Task: estimate the DFT (PBEsol) result for hexagonal Li₃Sb.
Answer: formation energy -0.64 eV/atom

Task: estimate the DFT (PBE) result for cubic ordered NaTa₀.₅Nb₀.₅O₃ [Fm-3m].
Answer: formation energy -2.56 eV/atom

Q: What does AM05 give for orthorhombic PdNiSi₂ [Pmn2₁] (remark: doubtful: it includes the strain energy of another functional's geometry)?
A: The formation energy is -0.54 eV/atom.

Task: estimate the r2SCAN meta-GGA result for orthorhombic ordered Zr₀.₅Ti₀.₅Si₂ [F222] (remark: doubtful: it includes the strain energy of another functional's geometry).
Answer: formation energy -0.49 eV/atom

Q: What does PET-OMat-S (machine-learned potential) give for VBC [P-6m2]?
A: The formation energy is -0.17 eV/atom.

Q: What does DFT (PBEsol) give for a two-dimensional structure of ordered HfSTe₀.₂₅Se₀.₇₅?
A: The formation energy is -1.38 eV/atom.

Task: estimate the PET-OMat-S+D3(BJ) (machine-learned potential) result for InGaSe2 [P-3m1].
Answer: formation energy -0.50 eV/atom

Q: What does WC give for monoclinic Ga₅InAsP₂Sb₃ [Cm]?
A: The formation energy is -0.19 eV/atom.

Q: What does DFT (PBEsol) give for cubic Al₄Bi₃LaO₁₂ [Im-3m]?
A: The formation energy is -2.48 eV/atom.

Task: estimate the SCAN result for orthorhombic ordered Al₀.₅Ga₀.₅Sb₀.₂₅As₀.₇₅ [Cmm2].
Answer: formation energy -0.38 eV/atom

Q: What does r2SCAN meta-GGA give for a two-dimensional structure of ordered Hf₀.₇₅Zr₀.₂₅S₂?
A: The formation energy is -1.81 eV/atom.

Q: What does DFT (PBEsol) give for γ-AlTi?
A: The formation energy is -0.41 eV/atom.
In the lab, AlTi (P4/mmm) shows a formation enthalpy of -72.7 kJ/mol.

Task: estimate the MACE-MPA-0+D3(BJ) (machine-learned potential) result for orthorhombic InS [Pnnm].
Answer: formation energy -0.62 eV/atom
As measured, it has a formation enthalpy of -33 kcal/mol (298 K).

Task: estimate the SevenNet-0 (machine-learned potential) result for tetragonal Th₄O₄SeS₃ [I4mm].
Answer: formation energy -3.03 eV/atom

Task: estimate the PBE+D3(BJ) result for a two-dimensional structure of monoclinic ordered Mg₀.₅Cd₀.₅Cl₂ [P2/c] (1L).
Answer: formation energy -1.56 eV/atom

Task: estimate the SevenNet-l3i5 (machine-learned potential) result for rhombohedral ordered In₀.₅Al₁.₅O₃ [R3].
Answer: formation energy -2.60 eV/atom